First-principles data

- BeHg₄SeTe₄ in R3m: PET-OMAD-S (machine-learned potential) heat of formation -0.14 eV per atom
- LaSi5 in Immm: HSE06 volume per atom 18.5 Å³/atom
- KAlSe2 in I-42d: GGA-PBEsol orientationally averaged effective hole mass (harmonic average) 0.665 m_e, C11 67.46 GPa, C12 23.07 GPa, C13 19.49 GPa, C33 22.67 GPa, C44 14.13 GPa
- TiSc₂N in Immm, on the lattice of Sc2ZrN: AM05 mean density of states in a window of roughly ±0.2 eV centred on EF 0.918 states/eV per atom, ⟨vF⟩ 2.125 10⁵ m/s
- MgLu2Zn in P4/mmm: vdW-DF2 incompressibility 49 GPa
- MgSn2WO6 in R3: HSE06 (remark: doubtful) frequency of the lowest Γ-point optical mode (negative values denote imaginary frequencies) 40.04 cm⁻¹
- VTaNb in Imma, +1.5% shear strain between [100] and [001]: r²SCAN (remark: without LO-TO splitting) ω_max(Γ) 330 cm⁻¹
- Ba₂AsI in R3̄m: r²SCAN (remark: doubtful) orientationally averaged effective hole mass (harmonic average) 1.453 m_e
- SrGaAlTe4 in P4/nbm: mBEEF heat of formation -0.93 eV per atom
- Pb6CdSTe6 in R3m, -0.75% biaxial strain in the (0001) plane: r²SCAN total energy per atom referenced to zero strain 0.768 meV per atom, average of the two in-plane principal stresses (tension taken as positive) -0.508 GPa
- Pt₃Mo in R3̄m: MACE-MPA-0 (machine-learned potential) volume per atom 15.6 Å³/atom
- LaTaO4 in Cmc21, +2% uniaxial strain along [010]: r2SCAN+D3(BJ) calculated Eg (direct) 4.088 eV
- ilmenite TiNiO₃, +4.5% uniaxial strain along [1-100]: GGA-PBEsol (remark: not the ground state) total magnetic moment per atom 0.40 μ_B/atom; vs observed: unstrained TiNiO3 (R-3): saturation moment per atom 0.446 μB (in a saturating field, 1.5 K, pulsed-field magnetisation)
- TiCdBaSe₄ in P4/nbm, on the lattice of BaZnTiSe4: GGA-PBEsol (remark: without LO-TO splitting) ω_max(Γ) 347 cm⁻¹
- NbTiC₂ in P6̄m2: PET-OMAD-S (machine-learned potential) (remark: without LO-TO splitting) ω_max(Γ) 618 cm⁻¹
- AlInAsP in Pmmn: PET-OMAD-S (machine-learned potential) (remark: doubtful: the cells may differ in a second way, such as a distortion that only some of them made, so their differences needn't come from the stated change) heat of formation -0.15 eV per atom
- Zn₄YBa in Immm: r²SCAN heat of formation -0.26 eV per atom
- InAl3Sb2As2 in P3m1: GGA-PBEsol (remark: without LO-TO splitting) ω_max(Γ) 339 cm⁻¹
- Ca2Rh3Mg in R-3m: r²SCAN volume per atom 18.5 Å³/atom
- Pd₂LaSrAs₂ in P3̄m1: GGA-PBEsol mean density of states in a window of roughly ±0.2 eV centred on EF 0.268 states/eV per atom, polycrystalline shear modulus in the Voigt-Reuss-Hill approximation 34.64 GPa, Young's modulus E in the Hill approximation 91.38 GPa, C11 163.2 GPa, C12 102.5 GPa, C13 41.03 GPa
- CMn₂ in P3̄m1, on the lattice of CV2: r²SCAN (remark: without LO-TO splitting) ω_max(Γ) 568 cm⁻¹
- Al₂ZnS₄ in P4̄2m: MACE-MPA-0 (machine-learned potential) heat of formation -1.01 eV per atom
- Mg3HgS4 in P-43m, -0.75% uniaxial strain along [001]: DD-r2SCANH calculated bandgap 3.54 eV
- Pd₂YGe₂ in I4/mmm, +1% uniaxial strain along [100]: r²SCAN (remark: without LO-TO splitting) ω_max(Γ) 259 cm⁻¹
- HgTiSe₂ in R3m: GGA-PBEsol heat of formation -0.82 eV per atom
- InBrCl₂ in P1: SevenNet-l3i5+D3(BJ) (machine-learned potential) volume per atom 28.5 Å³/atom
- AlGaTi₂ in Fm3̄m: MS-B86bl mean density of states in a window of roughly ±0.2 eV centred on EF 1.102 states/eV per atom, ⟨vF⟩ 2.824 10⁵ m/s
- In₂Sb₂Te₃SSe₂ in Pm: r2SCAN+D3(BJ) heat of formation -0.23 eV per atom
- La2Ru3Pt in R-3m: GGA-PBEsol heat of formation -0.38 eV per atom
- ScBaTe₃ in C2/m: optB88-vdW (remark: doubtful: it relaxed to a cell whose proportions differ from the given one's by over 8%) heat of formation -1.35 eV per atom
- GaInBa₁₀ in I4/mmm: r2SCAN+SOC mean density of states in a window of roughly ±0.4 eV centred on EF 1.362 states/eV per atom
- AlGa₂BP₄ in I4̄2m: HSE06 calculated bandgap 1.83 eV